HSE run on MoMnLiO4F in C2/c, No. 15 finished: calculated minimum direct band gap = 3.30 eV, calculated energy gap including spin-orbit interaction = 3.28 eV
HSE run on MnLi2SiO4 in Pc, No. 7 finished: volume per atom = 11 Å³/atom [measured: MnLi2SiO4 (Pmn21): volume = 10.52 Å³/atom (295 K, diffraction)]